Computed values

(11$\bar{2}$) NaGdAg$_8$Cd$_2$Sn$_4$Se$_8$S$_8$ surface (space group C2, No. 5) by r2SCAN+rVV10 (remark: may be polar) => surface energy γ 0.5 J/m²
CoPd (space group P$\bar{3}$m1, No. 164) by DFT (r2SCAN) (remark: the magnetic order is undecided) => total magnetic moment per atom 1.1 μ_B/atom; vs measured: CoPd (alloy, Fm-3m): saturation moment per atom 1.165 μB (magnetic induction)
Mg2Sc7InTiTe14Se2 (space group R3m) by r2SCAN+rVV10 => total magnetic moment per atom 0.0 μ_B/atom
(111) MgOsB$_2$ surface (space group Pnma, No. 62) by DFT (r2SCAN) => E$_{vac}$ − E$_F$ 4.7 eV
Hf2Pt2SnGe (space group R3m) by a learned potential, at 300 K with vibrations, on a structure that the potential relaxed and DFT didn't => volume at 300 K from a machine-learned potential including vibrational effects 20.13 Å³ per atom
Cs3YIr2Te6 (space group C2/m) by DFT (r2SCAN) => G 17 GPa, Young's modulus (Y) 44 GPa
Gd$_3$LuPa$_4$O$_{16}$ (space group P$\bar{4}$m2, No. 115) by DFT (r2SCAN) (remark: the magnetic order is undecided) => largest atomic magnetic moment 6.88 μB, magnetization 0.26 T, ferromagnetic stabilization energy relative to the lowest competing magnetic order -1 meV per magnetic atom
Ca2Pt (space group I4/mcm) by r2SCAN+rVV10 => total magnetic moment per atom 0.0 μ_B/atom